{"compound": "ZrNb", "space_group": "Pmmn", "method": "r2SCAN", "interband ε2 (0.5 eV)": 122, "interband ε2 (0.75 eV)": 82, "interband ε2 (1 eV)": 51, "interband ε2 (1.25 eV)": 37, "interband ε2 (1.5 eV)": 31, "interband ε2 (2 eV)": 19}
{"compound": "C16H11N2OP", "space_group": "P-1", "method": "r2SCAN+rVV10", "formation energy [eV/atom]": -0.04}
{"compound": "C15H12ClN3O4", "space_group": "Cc", "method": "r2SCAN+rVV10", "electron effective mass [m_e]": 13.00}
{"compound": "KEuSiSe₄", "space_group": "No. 11", "method": "r2SCAN+rVV10", "nearest neighbours (Si–Se) [Å]": 2.23, "nearest neighbours (Eu–Se) [Å]": 3.00, "nearest neighbours (K–Se) [Å]": 3.33}
{"compound": "Co₂Zn", "space_group": "No. 139", "method": "r2SCAN", "states at the Fermi level [per eV per atom]": 0.52}
{"compound": "K₅Te₃", "space_group": "No. 87", "method": "r2SCAN+rVV10", "volume [Å³/atom]": 37.0, "experimental value": "volume = 38.71 Å³/atom (diffraction)"}
{"compound": "BaSrAl", "space_group": "I4mm", "method": "r2SCAN", "remark": "metallic, and in good metals electrons carry most of the heat", "bulk over shear modulus": 1.52, "longitudinal sound speed [km/s]": 3.10, "transverse sound speed [km/s]": 1.83, "mean sound speed [km/s]": 2.03, "Debye temperature [K]": 174, "minimum lattice thermal conductivity [W/(m K)]": 0.31}
{"compound": "Ca₂FeMoO₆", "space_group": "No. 12", "method": "HSE06", "sizes of the largest moments within atomic spheres (Fe) [μB]": 3.50, "experimental value": "Ca2FeMoO6 (P21/c): ordered moment = 4 μB (for Fe, neutron diffraction)"}
{"compound": "Ca₂GeSe₃", "space_group": "No. 71", "method": "r2SCAN+rVV10", "elastic constant (C44) [GPa]": 25.1, "elastic constant (C55) [GPa]": 59.9, "elastic constant (C66) [GPa]": 25.1}
{"compound": "C₁₂H₂₄MnN₁₀O₈", "space_group": "No. 2", "method": "r2SCAN+rVV10", "distance to the next valence band of its spin [eV]": 0.28, "distance to the valence top of the other spin [eV]": 1.54}
{"compound": "RbLaZnSe3", "space_group": "Cmcm", "method": "r2SCAN+SOC", "valence spin splitting [meV]": 0.00, "valence spin splitting coefficient α [eV Å]": 0.00, "conduction spin splitting [meV]": 0.00, "conduction spin splitting coefficient α [eV Å]": 0.00}
{"compound": "VRhIr₄", "space_group": "No. 65", "method": "r2SCAN", "resistivity times mean free path along worst axis [×10⁻¹⁶ Ω m²]": 12.9}
{"compound": "CaAu₂F₈", "space_group": "No. 97", "method": "r2SCAN+SOC", "valence spin splitting [meV]": 11, "valence spin splitting coefficient α [eV Å]": 0.11, "conduction spin splitting [meV]": 1}
{"compound": "C₂₀H₁₈Fe₃N₄O₁₈", "space_group": "No. 2", "method": "r2SCAN+rVV10", "electrons per atom (filled shells, C 2p)": 2.2, "band centre from the valence band top (filled shells, C 2p) [eV]": -7.06, "electrons per atom (filled shells, O 2p)": 4.8, "band centre from the valence band top (filled shells, O 2p) [eV]": -6.11}
{"compound": "K₂InTiCl₆", "space_group": "No. 2", "method": "r2SCAN+U+rVV10 shifted to the HSE06 gap", "refractive index at long wavelengths": 1.85, "electronic permittivity": 3.44, "refractive index at 589 nm": 1.94, "birefringence at long wavelengths": 0.042, "birefringence at 589 nm": 0.056, "onset of direct absorption at 1 per μm [eV]": 2.72}
{"compound": "Ca₂RhSn₂", "space_group": "No. 12", "method": "r2SCAN", "states at Fermi level with spin-orbit coupling [per eV per atom]": 0.59}